1. CaFe2Si4O12 (C2): PBE+U largest spin moment on one atom 4.350 μB
2. GaCrZn4O7 (P6_3/mmc, hexagonal): PBE+U largest spin moment on one atom 3.040 μB
3. NiZrSb (Pnma, orthorhombic): DFT-PBE largest spin moment on one atom 0.000 μB
4. Mn2Ca3O7 (Cmcm, orthorhombic), -3.6% equibiaxial strain in (001): DFT-r2SCAN largest spin moment on one atom 2.480 μB
5. Sr2TiMnO6 (P4/mmm), +2.4% uniaxial strain along [110]: DFT-PBE (remark: not the ground state) largest spin moment on one atom 2.579 μB
6. rutile-type CoF2, -1.6% equibiaxial strain in (001): r²SCAN+rVV10 largest spin moment on one atom 2.596 μB, energy relative to the unstrained cell 2.894 meV/atom, mean in-plane stress, positive in tension -2.603 GPa [measured: unstrained CoF2 (rutile, P42/mnm): ordered moment = 2.57 μB (powder, for Co, neutron diffraction)]
7. Ni2Cu2N (P4/mmm): DFT-HSE06 largest spin moment on one atom 0.935 μB
8. HfNbTi2O8 (Cmm2), at 10 GPa: optB88-vdW largest spin moment on one atom 0.214 μB
9. Mo2FeRbO8 (P-3m1, trigonal), ε_[1-100] = +3%, uniaxial: DFT (LDA) largest spin moment on one atom 0.887 μB, energy relative to the unstrained cell 4.134 meV/atom, uniaxial stress, positive in tension 3.054 GPa [measured: unstrained Mo2FeRbO8 (P-3): ordered moment = 3.9 μB (for Fe)]
10. FeCsS2 (Immm, orthorhombic), -3% equibiaxial strain in (001): DFT-PBE largest spin moment on one atom 2.663 μB, energy relative to the unstrained cell 7.618 meV/atom, mean in-plane stress, positive in tension -1.509 GPa
11. PrLaCl6 (P-6, hexagonal): DFT-r2SCAN largest spin moment on one atom 1.854 μB
12. W3Cr2Ba6O18 (R-3m, rhombohedral): PBE+U largest spin moment on one atom 2.890 μB
13. V2Ti2Tl2O11 (C2/m, monoclinic): PBE+U largest spin moment on one atom 0.950 μB
14. KNa3MnO4 (P-1): DFT-r2SCAN largest spin moment on one atom 2.820 μB
15. NbVCa2O6 (P2_1/m, monoclinic): DFT-r2SCAN largest spin moment on one atom 1.730 μB
16. CrCuS2 (R3m, rhombohedral): DFT (LDA) largest spin moment on one atom 2.824 μB [measured: ordered moment = 2.37 μB (for Cr, by neutron diffraction)]